How well do first-principles methods describe CuSe3I (R-3m)?

Volume: calculated: r2SCAN+rVV10 26.99 Å³/atom | experiment: 27.06 Å³/atom (diffraction); 26.84 Å³/atom (293 K, diffraction)
Band gap: calculated: hybrid DFT (HSE06) 2.01 eV; r2SCAN+rVV10 1.29 eV | experiment: 1.95 eV